DFT results

Cr1 Mo3 (Immm, No. 71) ((001) biaxial strain, ε$_{∥}$ = +2%, ε$_{⊥}$ = 0) was studied in r2SCAN, where its near-Fermi-level density of states (DOS, window half-width ≈ 0.2 eV) equals 0.631 states/eV per atom, its mean carrier speed at the Fermi energy equals 6.166 10⁵ m/s, its E$_{strained}$ − E$_{unstrained}$ equals 21.27 meV per atom and its mean biaxial stress (tension positive) equals 10.99 GPa.
monoclinic Ga$_{2}$S$_{3}$ was studied in SevenNet-0 (machine-learned potential), where its mean atomic volume equals 22.6 Å³ per atom. Experiment gives Ga2S3 (Cc) a volume of 21.34 Å³/atom (294 K, diffraction).
Mg1 Pt1 Zn1 (Amm2, No. 38) was studied in PBEsol, where its longitudinal sound velocity v$_{l}$ (polycrystalline) equals 4.353 km s⁻¹, its transverse sound velocity v$_{t}$ of the polycrystalline aggregate equals 2.253 km s⁻¹ and its θ$_{D}$ from elastic constants equals 304.5 K.
Within PBEsol, Al1 C1 O1 Y1 (P6$_{3}$mc, No. 186) is found to have a formation energy of -1.69 eV/atom.
Co1 In1 Ni1 Sc1 (F$\bar{4}$3m, No. 216) was studied in PET-OMat-S (machine-learned potential), where its wavenumber of the lowest-lying optical phonon at the Brillouin zone centre (negative if imaginary) equals 153.8 1/cm.
Within PET-MAD-S 1.6 (machine-learned potential), Cu1 Pd1 Ti1 (I4mm, No. 107) is found to have a formation energy of -0.43 eV/atom.
Within r2SCAN, Ta2CrIr (P4/mmm) (-3.6% biaxial strain in the (001) plane) is found to have a near-Fermi-level density of states (DOS, window half-width ≈ 0.2 eV) of 0.566 states/eV per atom, a mean carrier speed at the Fermi energy of 3.673 10⁵ m/s, an E$_{strained}$ − E$_{unstrained}$ of 31.25 meV per atom and a mean biaxial stress (tension positive) of -10.15 GPa.
Al1 Ga1 Lu3 N5 (I4mm, No. 107) was studied in HSE06 (remark: without LO-TO splitting), where its highest phonon wavenumber at q = 0 (without LO–TO splitting) equals 793 1/cm.